Computed values

crystal, symmetry, case, expt., method, remark, result
Ba1 O8 Sr1 Te2, "R-3, rhombohedral", -, -, HISS+SOC, without LO-TO splitting, highest-frequency Γ mode without LO–TO splitting 876 1/cm
NiAs-type IrSn, P63/mmc, at 6 GPa, IrSn (P63/mmc) at ambient pressure: volume = 19.05 Å³/atom (diffraction), GAM, -, atomic volume 19.4 Å³/atom
Cd1 Se3 Sn2, "P-3m1, trigonal", -, -, DFT-r2SCAN, -, ΔEf -0.48 eV atom⁻¹
Cd1 Hg1 Mg1 S3, "Imm2, orthorhombic", on the lattice of MgHgZnS3, -, HISS+SOC, -, calculated band gap 2.65 eV
V3C4, Immm, -, -, DFT-HSE06, -, calculated band gap 0.00 eV
As1 Cs2 Sb1 Zn2, "P-6m2, hexagonal", -, -, WC, -, atomic volume 33.1 Å³/atom
Rb3 Sb1 Se4, "I-43m, cubic", -, -, DFT (LDA), -, hole eff. mass (directional harmonic avg.) 1.432 m₀
Ge1 Mo2 Si3, "P4mm, tetragonal", -, -, r2SCAN+SOC, -, atomic volume 13.8 Å³/atom
Ag1 F6 Te1, "Fm-3m, cubic", -, -, DFT-PBEsol, without LO-TO splitting, highest-frequency Γ mode without LO–TO splitting 458 1/cm
ScW, P4/nmm, -, -, DFT (LDA), -, DOS within ~0.2 eV of EF 0.788 states/eV per atom; Fermi velocity averaged over the Fermi surface 3.375 10⁵ m/s
As4 Be1 Ge2 Zn1, "I-4, tetragonal", -, -, GLLB-SC, -, average electron effective mass 0.21 m₀
Cd1 H5 Na3, "I4/mcm, tetragonal", -, -, DFT-PBEsol, -, K0 23 GPa
Pd2 Ti3 Zn1, "P4mm, tetragonal", -, -, MACE-MPA-0 (machine-learned potential), doubtful: it relaxed to a cell whose proportions differ from the given one's by over 8%, K0 135 GPa
β-Si3N4, -, +1.12% shear strain between [0001] and [11-20], -, vdW-DF3-opt2, -, E_strained − E_unstrained 0.401 meV atom⁻¹; τ_shear 1.085 GPa
Cu1 K4 O2 Rb1 Se1, "P4/mmm, tetragonal", -, -, DFT-PBEsol, doubtful, hole eff. mass (directional harmonic avg.) 3.092 m₀
Sc2PdAuAg2, Amm2, -, -, LAK, -, DOS within ~0.4 eV of EF 0.433 states/eV per atom
Hg3 Mg1 Te4, "Amm2, orthorhombic", -, -, revPBE0, -, calculated band gap 1.14 eV
stannite-type Cu2ZnSiTe4, -, "+1.5% uniaxial strain along [110], other dimensions held", -, DFT-r2SCAN, without LO-TO splitting, highest-frequency Γ mode without LO–TO splitting 341 1/cm
C2 Si1 Zr1, "P3m1, trigonal", +1.2% biaxial strain in the (0001) plane, -, QSGW, -, calculated direct band gap 1.501 eV
Ag1 Pd2 Zn1, "P4/mmm, tetragonal", -, -, HSE03, -, calculated band gap 0.00 eV
VNi, Pm-3m, -, -, DFT-PBEsol, -, calculated band gap 0.00 eV
As1 In3 S2 Se4, "Cm, monoclinic", -, -, MACE-MPA-0+D3(BJ) (machine-learned potential), without LO-TO splitting, highest-frequency Γ mode without LO–TO splitting 252 1/cm
Ag1 Mo5 Nb1 Pt1, "Pmm2, orthorhombic", -, -, r2SCAN+SOC, -, atomic volume 15.9 Å³/atom
Rb2Cd2SnTe4, C2/m, -, -, DFT-PBEsol, -, polycrystalline shear wave velocity 1.483 km s⁻¹; elastic Debye temperature θD 149.9 K